Simulation summary

## 3C-carborundum [F-43m], +0.5% (001) biaxial strain
PBE results
elastic strain energy: 0.671 meV/atom
mean biaxial stress (tension positive): 2.096 GPa

## Hf3ZrO8 [Amm2], -2.4% uniaxial strain along [010]
PBE results
effective mass of electrons: 0.93 m0

## Hf2Si2PBr [P4mm], in the Hf2Si2PCl lattice
PBE results
bulk modulus B0: 135 GPa

## cubic double perovskite barium magnesium tungstate, +1.6% (001) biaxial strain
PBEsol results
ρ: 7.170 g/cm^3
mean NN distance: 2.134 Å
shortest center-to-vertex distance in the W coordination polyhedron: 1.927 Å
maximum distance from W to its first-shell neighbors: 1.944 Å
ε⊥ (normal to the (001) plane): -1.216 %

## Sn2PbBaO6 [P4/mmm], uniaxial ε_[100] = +1%, ε⊥ = 0
PBEsol results
mean NN distance: 2.222 Å
shortest center-to-vertex distance in the Sn coordination polyhedron: 2.029 Å
maximum distance from Sn to its first-shell neighbors: 2.074 Å

## Si2GeO6 [C2], -0.8% (010) biaxial strain
PBE results
elastic strain energy: 0.559 meV/atom
mean biaxial stress (tension positive): -0.838 GPa

## FeSe (iron monoselenide) [Fm-3m]
rev-vdW-DF2 results
remark: not the ground state; doubtful
ΔE (vs. P4/nmm phase): 365.7 meV/atom

## RuSi2 [Fm-3m]
PBE results
mean density of states in a window of roughly ±0.2 eV centred on EF: 0.745 states/eV per atom

## Cu2O (red copper oxide) [Pn-3m]
r2SCAN results
modulus of rigidity (Hill average): 7.34 GPa
Hill-averaged Young's modulus: 21.60 GPa
stiffness matrix element C11: 139.1 GPa
stiffness matrix element C12: 121.4 GPa
stiffness matrix element C44: 6.48 GPa
experiment: shear modulus = 10.35 GPa (cuprite), Young's modulus = 30.1 GPa, C11 = 121 GPa (cuprite, simple cubic, quoted earlier experiment), C12 = 105 GPa (cuprite, simple cubic, quoted earlier experiment), C44 = 10.9 GPa (4 K, ultrasonic pulse echo)

## MoO2 (molybdenum(IV) oxide) [I4_1/amd]
rev-vdW-DF2 results
calculated Eg: 0.00 eV

## B2NSb [Cmm2]
PBE+D3(BJ) results
mean density of states in a window of roughly ±0.2 eV centred on EF: 0.236 states/eV per atom
mean carrier speed at the Fermi energy: 6.525 10⁵ m/s

## Bi2OTe2 [P4/nmm]
PBE+D3(BJ) results
stiffness matrix element C33: 64.55 GPa
stiffness matrix element C44: 5.79 GPa